C6H6N10O10 (P21/c): theory against experiment

Volume. Calculations give 10.49 Å³/atom with r2SCAN+rVV10. Experiment gives 11.43 Å³/atom (298 K, diffraction).